Computed values

Compound & Space group & System & Functional & Calculated bandgap energy [eV] & experiment \\
\hline
AsInO3 & R3m & - & HSE06 & 4.29 & - \\
wurtzite InN & - & - & r2SCAN+rVV10 & 0.06 & band gap 0.7 eV (photoluminescence) \\
Ag3BiO3 & I41 & - & HSE06 & 2.62 & - \\
CaF6Nb & R-3m & - & HSE06 & 2.21 & - \\
In7O28SnV8 & C2 & - & r2SCAN+U & 0.00 & - \\
P16Pt16WY15 & Fmm2 & NSP calculation & r²SCAN & 0.00 & - \\
Al8CoIn3Sb12 & P1 & - & HSE06 & 0.00 & - \\
BaMgO6SrW & F-43m & - & TASK & 3.81 & - \\